r²SCAN gives monoclinic Ca3SiO5 [Cm, #8] a volume of 13.2 Å^3/atom. Experiment gives it a volume of 13.36 Å³/atom (diffraction).